DFT results

Compound  Space group  Theory  Result  observed
LiAlGeO4  R3  r²SCAN+rVV10  ρ 3.41 g cm⁻³; ΔE vs. competing phases 13 meV per atom; cohesive energy Ec 5.51 eV atom⁻¹  -
Bi4Si9O24  P-6, hexagonal  r2SCAN  magnetic moment per atom 0.00 μB/atom  -
AlB2-type MgB2  P6/mmm  r2SCAN  formation energy per atom -0.18 eV atom⁻¹  formation enthalpy -51.5 kJ/mol (calorimetry)
NaGeTaO5  C2/c, monoclinic  r2SCAN  electron band mass 0.83 mₑ  -
lanthanum iridium arsenide (La2IrAs)  I41/amd, tetragonal  r²SCAN+rVV10  V/N 27.4 Å^3/atom  -
CuAt  F-43m  r²SCAN+rVV10  formation energy per atom 0.04 eV atom⁻¹  -
RbUO3Cl  P21/m, monoclinic  HSE06  computed Eg^dir 3.82 eV; computed Eg^SOC 3.23 eV  -
Ba2AsCl  P63/mmc, hexagonal  r²SCAN+rVV10  computed Eg^dir 1.45 eV  -
LiMgCd2 intermetallic  Fm-3m, cubic  r2SCAN  solar absorptivity of a planar surface 17 %; −ε1/ε2 at 250 nm 2.34; 250 nm reflectivity 73 %; light transmittance τv of a layer of thickness 10 nm under daylight illumination 21 %; ΔR between polarizations at 250 nm 0 points; intermediate-to-maximum principal plasma frequency ratio 1  -
magnesium germanium phosphide (MgGeP2)  I-42d, tetragonal  r2SCAN  V/N 22.1 Å^3/atom  -
La4O5F2  R-3m, rhombohedral  r2SCAN  V/N 16.1 Å^3/atom  -
potassium lithium copper arsenide (KLi2Cu3As2)  R-3m, rhombohedral  r²SCAN+rVV10  ρ 4.52 g cm⁻³; ΔE vs. competing phases 101 meV per atom; cohesive energy Ec 3.18 eV atom⁻¹; DOS at EF 0.26 per eV per atom  -
potassium thallium bismuth chloride (KTl2BiCl6)  R-3, rhombohedral  HSE06  computed E_gap 4.68 eV  -
sodium orthotantalate (Na3TaO4)  P2/c, monoclinic  r2SCAN  formation energy per atom -2.52 eV atom⁻¹  -
Pb2GeCl6  P212121, orthorhombic  r²SCAN+rVV10  computed E_gap 3.73 eV  -
LaDyOSe2  P4/nmm, tetragonal  r2SCAN  V/N 24.2 Å^3/atom  -